| crystal | space group | case | method | remark | result | experimental value |
|---|---|---|---|---|---|---|
| CaLaFe4Si4 | P4/mmm, No. 123 | on the lattice of CaLaFe4Ge4 | vdW-DF2 | - | D(E) averaged from about 0.2 eV below to about 0.2 eV above EF 0.895 states/eV per atom | - |
| GeSeTe | - | 2D sheet, +0.5% biaxial strain in its plane | PBEsol+SOC | - | D(E) averaged from about 0.2 eV below to about 0.2 eV above EF 0.594 states/eV per atom | - |
| Ba2Cu4Sn3Bi | P-4m2 | +2% biaxial strain in the (100) plane | r²SCAN+SOC | doubtful | D(E) averaged from about 0.2 eV below to about 0.2 eV above EF 0.507 states/eV per atom | - |
| CrCo2Sn | Fm-3m, No. 225 | on the lattice of CrRh2Sn | PBEsol | - | net magnetic moment μ 1.0 Bohr magnetons per atom | - |
| NaFeAlH6 | P312 | +1.5% biaxial strain in the (0001) plane, other dimensions held | LDA | - | calculated electronic band gap 0.8 eV | - |
| C40 CrSi2 | P6222 | +2% uniaxial strain along [11-20] | SCAN+rVV10 | - | average volume per atom 12 A^3/atom | unstrained CrSi2 (P6422): volume 12.02 Å³/atom (diffraction) |
| Sc2ZrCo3 | P4/mmm, No. 123 | - | MACE-MPA-0 (machine-learned potential) | without LO-TO splitting | highest optical phonon frequency at Γ 263 1/cm | - |
| Ru2As3P | Pm, No. 6 | +2.4% biaxial strain in the (001) plane | r²SCAN | - | average volume per atom 17 A^3/atom | - |